Simulation summary

MS1 run on Sc₂Si₃ in Fdd2, orthorhombic finished: computed E_g = 0.00 eV
HISS run on Ta6RhPt5 in Immm, (001) surface, 11.8 Å film finished: vacuum work function = 4.53 eV
r2SCAN+rVV10 run on AlInMg in P4/nmm, tetragonal, (100) surface plane, 7.7 Å thick film (remark: doubtful) finished: average DOS within approximately ±0.2 eV of the Fermi level = 0.489 states/eV per atom
PBEsol run on Ca₃Li₄N₆Si₂ in C2/m, monoclinic, neutral Ca vacancy (V_Ca) (12-fold site), 30-atom simulation cell, with respect to the elemental phases (remark: doubtful) finished: defect formation enthalpy ΔH_f = 4.77 eV
PBEsol run on CGaTi₃ in C2/m, monoclinic, (110) surface plane, 8.9 Å thick film finished: vacuum work function = 3.11 eV
r2SCAN run on Cr₂Cu₂S₆Sb in C2/m, monoclinic finished: electron band mass = 2.34 m_e
HSE06 run on CuLaRhY in F-43m, cubic, (110) surface plane, 12.3 Å thick film finished: computed E_g = 0.00 eV
r2SCAN run on C₂HfTi in Pmmn, orthorhombic, (100) surface plane, 9.5 Å thick film finished: vacuum work function = 3.45 eV
HSE06 run on PbO (plumbous oxide) in P2₁2₁2₁, orthorhombic, (010) surface plane, 8.2 Å thick film finished: computed E_g = 3.06 eV [lab value: PbO (P4/nmm): band gap = 1.94 eV (an indirect gap, at 300 K, by optical absorption, on a single crystal)]
LDA run on Y4Zn3Al in Pmmm, neutral Al vacancy, 32-atom cell, from the pure elements (remark: doubtful: it includes the strain energy of another functional's geometry) finished: defect formation enthalpy ΔH_f = 1.76 eV
r2SCAN run on C₂P₂TiV₃ in P3m1, trigonal, (11-20) surface plane, 6.1 Å thick film finished: surface energy = 2.59 J/m^2
PBEsol run on Cu₂LaMg₆ in P4/mmm, tetragonal (remark: doubtful: the k-mesh, or the interpolation on it, may be too coarse) finished: average DOS within approximately ±0.4 eV of the Fermi level = 0.570 states/eV per atom
HISS run on LaOSn in P4/nmm, tetragonal finished: average DOS within approximately ±0.4 eV of the Fermi level = 0.177 states/eV per atom
r2SCAN run on Al₂Mg₃Tl₄ in C2/m, monoclinic finished: crystal density = 7.375 g/cm3, nearest-neighbor distance averaged over all atoms = 2.955 angstrom, a-axis lattice constant = 11.08 angstrom, b = 5.114 angstrom, unit-cell parameter c = 9.086 angstrom, cell angle beta (conventional cell) = 124.3 °
WC run on FeNi₄Pt₄ in I4/mmm, tetragonal, (110) surface plane, 11.1 Å thick film finished: vacuum work function = 5.27 eV
r2SCAN+D3(BJ)-ATM+SOC run on ZrTe₂ (zirconium(IV) telluride) in R-3m, rhombohedral finished: computed E_g = 0.00 eV